{"formula": "VIr4Fe3", "sg": "I4/mmm", "xc": "PET-OMat-S (machine-learned potential)", "remark": "not the ground state; doubtful: it relaxed to a cell whose proportions differ from the given one's by over 8%; without LO-TO splitting", "highest zone-center phonon [cm-1]": 284}
{"formula": "CoBa3", "sg": "#65", "xc": "DFT (PBEsol)", "remark": "without LO-TO splitting", "highest zone-center phonon [cm-1]": 96}
{"formula": "CoIrRu4Si2", "sg": "#115", "xc": "SevenNet-l3i5 (machine-learned potential)", "remark": "doubtful: it relaxed to a cell whose proportions differ from the given one's by over 8%; without LO-TO splitting", "highest zone-center phonon [cm-1]": 305}
{"formula": "Co7Pd3", "sg": "#12", "xc": "PET-OMat-S (machine-learned potential)", "remark": "without LO-TO splitting", "highest zone-center phonon [cm-1]": 241}
{"formula": "YSc2GaN4", "sg": "Cm", "xc": "PET-OMat-S (machine-learned potential)", "remark": "without LO-TO splitting", "highest zone-center phonon [cm-1]": 614}
{"formula": "GaNi5P", "sg": "#123", "xc": "DFT (PBEsol)", "remark": "without LO-TO splitting", "highest zone-center phonon [cm-1]": 408}
{"formula": "anatase (TiO2)", "case": "+2% isotropic strain within the (001) plane", "xc": "DFT (PBEsol)", "remark": "without LO-TO splitting", "highest zone-center phonon [cm-1]": 575, "experimental value": "unstrained TiO2 (anatase, I41/amd): highest zone-centre phonon = 639 cm⁻¹ (powder, Raman)"}
{"formula": "SbB3N4", "sg": "Cm", "xc": "PET-OMat-S (machine-learned potential)", "remark": "without LO-TO splitting", "highest zone-center phonon [cm-1]": 1348}
{"formula": "Rh2YMgSi2", "sg": "#164", "xc": "MACE-MPA-0 (machine-learned potential)", "remark": "without LO-TO splitting", "highest zone-center phonon [cm-1]": 344}
{"formula": "Fr2KGaCl6", "sg": "Fm-3m", "xc": "DFT (PBEsol)", "remark": "without LO-TO splitting", "highest zone-center phonon [cm-1]": 290}
{"formula": "CaPbC2O6", "sg": "R-3", "xc": "MACE-MPA-0 (machine-learned potential)", "remark": "without LO-TO splitting", "highest zone-center phonon [cm-1]": 1392}
{"formula": "Al2Cr3NbC2", "sg": "#156", "xc": "PET-OMat-S (machine-learned potential)", "remark": "without LO-TO splitting", "highest zone-center phonon [cm-1]": 639}